DFT-PBEsol gives RuNi5 in Amm2 (+2.4% biaxial strain in the (010) plane) an a-axis length of 4.157 Å, a unit-cell edge length b of 2.456 Å, a unit cell dimension c of 13.29 Å, a theoretical density of 9.656 g/cc, a mean nearest-neighbour (NN) spacing of 2.456 Å and a smallest first-neighbour distance of nickel of 2.456 Å.
DFT-PBEsol predicts that MnFeCo₂₀Ni₂ intermetallic in Amm2 (remark: doubtful) has an a-axis length of 11.89 Å, a unit-cell edge length b of 4.914 Å, a unit cell dimension c of 8.519 Å, a theoretical density of 9.384 g/cc and a mean nearest-neighbour (NN) spacing of 2.427 Å.
DFT-r2SCAN predicts that LaY₅Sc₂O₁₂ (lanthanum yttrium scandium oxide) in P1 (at 3 GPa) has an a-axis length of 6.563 Å, a unit-cell edge length b of 6.563 Å, a unit cell dimension c of 6.626 Å, a theoretical density of 5.046 g/cc, a mean nearest-neighbour (NN) spacing of 2.151 Å and a smallest first-neighbour distance of yttrium of 2.202 Å.
DFT-r2SCAN predicts that Ru6In5Sn in Cmmm (+2% biaxial strain in the (001) plane) has an a-axis length of 4.624 Å, a unit-cell edge length b of 13.88 Å, a unit cell dimension c of 6.288 Å, a theoretical density of 10.69 g/cc, a mean nearest-neighbour (NN) spacing of 2.774 Å and a smallest first-neighbour distance of tin of 2.758 Å.
r²SCAN+rVV10 predicts that Ta4MoSSe9 in R3m has an a-axis length of 3.413 Å, a unit cell dimension c of 96.33 Å, a theoretical density of 8.011 g/cc, a mean nearest-neighbour (NN) spacing of 2.564 Å, a smallest first-neighbour distance of sulfur of 2.474 Å and a longest S–neighbour distance in the first coordination sphere of 2.474 Å.
When C2N4O4S3 (C2/c) is measured, b = 8.436 Å (single crystal, 293 K, single-crystal X-ray diffraction, on the paper's own axes). HSE06+D3 gives C₂N₄O₄S₃ in C2/c (at 3 GPa) an a-axis length of 13.27 Å, a unit-cell edge length b of 8.087 Å, a unit cell dimension c of 8.006 Å, a theoretical density of 2.309 g/cc, a mean nearest-neighbour (NN) spacing of 1.368 Å and a smallest first-neighbour distance of oxygen of 1.218 Å.
DFT-HSE06 predicts that CuInSi₂O₆ in R3 (biaxial ε_∥ = -0.5%, (0001) plane) has an a-axis length of 4.772 Å, a unit cell dimension c of 14.69 Å, a theoretical density of 5.684 g/cc, a mean nearest-neighbour (NN) spacing of 1.823 Å, a smallest first-neighbour distance of silicon of 1.763 Å and a longest Si–neighbour distance in the first coordination sphere of 1.812 Å.
DFT-PBEsol gives TiMnPdCd in Pmmm (-1.5% biaxial strain in the (010) plane) (remark: doubtful) an a-axis length of 3.503 Å, a unit-cell edge length b of 4.089 Å, a unit cell dimension c of 4.172 Å, a theoretical density of 8.936 g/cc, a mean nearest-neighbour (NN) spacing of 2.692 Å and a smallest first-neighbour distance of titanium of 2.692 Å.